Computed values

Task: estimate the DFT (PBE) result for SnGe (F-43m) (remark: doubtful).
Answer: density of states within about 0.2 eV of the Fermi energy 0.040 states/eV per atom

Task: estimate the TPSS result for rhombohedral PdAu (#166) (remark: doubtful).
Answer: density of states within about 0.2 eV of the Fermi energy 0.622 states/eV per atom

Q: What does DFT (PBEsol) give for cubic Nb3Au (#223)?
A: The density of states within about 0.2 eV of the Fermi energy is 1.403 states/eV per atom.

Task: estimate the DFT (PBEsol) result for Mg2MoB6 (P6/mmm) (remark: doubtful).
Answer: density of states within about 0.2 eV of the Fermi energy 0.256 states/eV per atom

Q: What does DFT (PBEsol) give for PtOS (P4/nmm) (on the lattice of ZrOS)?
A: The density of states within about 0.2 eV of the Fermi energy is 0.625 states/eV per atom.

Task: estimate the DFT (PBEsol) result for hexagonal TaInSe2 (#187) (applied [0001]–[1-100] shear of +3%).
Answer: density of states within about 0.2 eV of the Fermi energy 0.367 states/eV per atom, mean Fermi velocity ⟨vF⟩ 4.885 10⁵ m/s, energy difference ΔE with respect to the unstrained lattice 0.511 meV per atom and tangential stress 0.220 GPa

Task: estimate the rSCAN result for tetragonal SrCu2Ge2 (#139).
Answer: density of states within about 0.2 eV of the Fermi energy 0.300 states/eV per atom

Q: What does DFT (PBEsol) give for Ag3Cu3Sn2 (Pmm2) (at 2.5 GPa)?
A: The density of states within about 0.2 eV of the Fermi energy is 0.267 states/eV per atom.

Task: estimate the DFT (r2SCAN) result for tetragonal lithium antimonide (#123).
Answer: density of states within about 0.2 eV of the Fermi energy 0.455 states/eV per atom and mean Fermi velocity ⟨vF⟩ 5.428 10⁵ m/s

Task: estimate the PW91 result for Bi (Im-3m).
Answer: density of states within about 0.2 eV of the Fermi energy 0.644 states/eV per atom and mean Fermi velocity ⟨vF⟩ 13.68 10⁵ m/s

Task: estimate the BLYP result for NiAs-type chromium monotelluride (#194) ((0001) biaxial strain, ε∥ = -3%, ε⊥ = 0).
Answer: density of states within about 0.2 eV of the Fermi energy 0.538 states/eV per atom, mean Fermi velocity ⟨vF⟩ 3.471 10⁵ m/s, spin polarization near EF 48.96 % and largest atomic spin magnetic moment 3.748 μB
When unstrained CrTe (NiAs type, P63/mmc) is measured, the ordered moment is 2.45 μB (for Cr).

Q: What does DFT (PBE) give for Ti3NbN4 (Cmmm)?
A: The density of states within about 0.2 eV of the Fermi energy is 0.421 states/eV per atom.

Q: What does DFT (PBE) give for a sheet of ZrSeTe?
A: The density of states within about 0.2 eV of the Fermi energy is 0.218 states/eV per atom.

Task: estimate the BLYP result for Co3Ni3Cd2N2 (Pmmm).
Answer: density of states within about 0.2 eV of the Fermi energy 0.835 states/eV per atom, spin polarization near EF -38.16 % and largest atomic spin magnetic moment 0.957 μB

Task: estimate the DFT (PBE) result for orthorhombic TiNbSi2 (#65) ((001) biaxial strain, ε∥ = +2.4%, ε⊥ = 0).
Answer: density of states within about 0.2 eV of the Fermi energy 0.538 states/eV per atom, energy difference ΔE with respect to the unstrained lattice 16.02 meV per atom and mean in-plane normal stress in the tension-positive convention 6.566 GPa

Task: estimate the DFT (r2SCAN) result for tetragonal Zr2Al (#140) ((001)-plane biaxial strain: +1%).
Answer: density of states within about 0.2 eV of the Fermi energy 1.042 states/eV per atom, energy difference ΔE with respect to the unstrained lattice 2.107 meV per atom and mean in-plane normal stress in the tension-positive convention 1.220 GPa

Q: What does LAK give for orthorhombic vanadium-gallium (#65)?
A: The density of states within about 0.2 eV of the Fermi energy is 0.869 states/eV per atom and the mean Fermi velocity ⟨vF⟩ is 3.222 10⁵ m/s.

Q: What does DFT (PBEsol) give for cubic LiCd (#221)?
A: The density of states within about 0.2 eV of the Fermi energy is 0.312 states/eV per atom and the mean Fermi velocity ⟨vF⟩ is 11.15 10⁵ m/s.

Task: estimate the DFT (PBE) result for monoclinic molybdenum sesquisulfide (#11) ((100)-plane biaxial strain: -1.2%).
Answer: density of states within about 0.2 eV of the Fermi energy 0.434 states/eV per atom, energy difference ΔE with respect to the unstrained lattice 3.555 meV per atom and mean in-plane normal stress in the tension-positive convention -2.725 GPa

Q: What does DFT (r2SCAN) give for orthorhombic MnFePtNi5 (#71) (-1% [001] uniaxial strain)?
A: The density of states within about 0.2 eV of the Fermi energy is 0.459 states/eV per atom, the spin polarization near EF is -35.37 % and the largest atomic spin magnetic moment is 3.572 μB.

Task: estimate the rev-vdW-DF2 result for Ti (Fm-3m).
Answer: density of states within about 0.2 eV of the Fermi energy 1.684 states/eV per atom, mean Fermi velocity ⟨vF⟩ 3.518 10⁵ m/s, intraband plasma frequency ωp (isotropic average) 5.994 eV and orientation-averaged ρλ product 5.261 10⁻¹⁶ Ω m²
When Ti (P63/mmc) is measured, the plasma energy is 2.52 eV (Drude fit by eye to infrared optical constants).

Q: What does DFT (r2SCAN) give for cubic CaLaNi2S6 (#225)?
A: The density of states within about 0.2 eV of the Fermi energy is 0.576 states/eV per atom.

Task: estimate the DFT (r2SCAN) result for CoPd (P-6m2).
Answer: density of states within about 0.2 eV of the Fermi energy 0.933 states/eV per atom, mean Fermi velocity ⟨vF⟩ 3.660 10⁵ m/s, spin polarization near EF -73.47 % and largest atomic spin magnetic moment 2.112 μB
Experiment gives CoPd (alloy, Fm-3m) an ordered moment of 2 μB (for Co, neutron diffuse scattering).

Q: What does r2SCAN+rVV10 give for monoclinic RuNiGeSi (#11)?
A: The density of states within about 0.2 eV of the Fermi energy is 0.306 states/eV per atom.

Q: What does DFT (PBEsol) give for tetragonal Pb2NbSnO6 (#123)?
A: The density of states within about 0.2 eV of the Fermi energy is 0.301 states/eV per atom.

Q: What does SCAN give for tetragonal PrFe2GaSb (#107) (remark: doubtful)?
A: The density of states within about 0.2 eV of the Fermi energy is 0.899 states/eV per atom.

Task: estimate the DFT (PBEsol) result for NiSi2 (Fm-3m).
Answer: density of states within about 0.2 eV of the Fermi energy 0.294 states/eV per atom and mean Fermi velocity ⟨vF⟩ 6.709 10⁵ m/s

Q: What does DFT (r2SCAN) give for rhombohedral NbCrCSi (#160) (at 6 GPa)?
A: The density of states within about 0.2 eV of the Fermi energy is 0.413 states/eV per atom, the mean Fermi velocity ⟨vF⟩ is 4.360 10⁵ m/s, the spin polarization near EF is -7.68 % and the largest atomic spin magnetic moment is 2.313 μB.

Task: estimate the LDA+SOC result for hexagonal TaMoS4 (#187) (at the lattice parameters of TaMoSe4).
Answer: density of states within about 0.2 eV of the Fermi energy 0.406 states/eV per atom

Q: What does DFT (PBE) give for orthorhombic Ta2AsP (#44)?
A: The density of states within about 0.2 eV of the Fermi energy is 0.133 states/eV per atom.

Task: estimate the DFT (PBEsol) result for rhombohedral Co3Pd2Ni2 (#160).
Answer: density of states within about 0.2 eV of the Fermi energy 1.349 states/eV per atom, spin polarization near EF -72.71 % and largest atomic spin magnetic moment 1.812 μB

Task: estimate the DFT (PBEsol) result for orthorhombic ZrAl2Sn (#25).
Answer: density of states within about 0.2 eV of the Fermi energy 0.403 states/eV per atom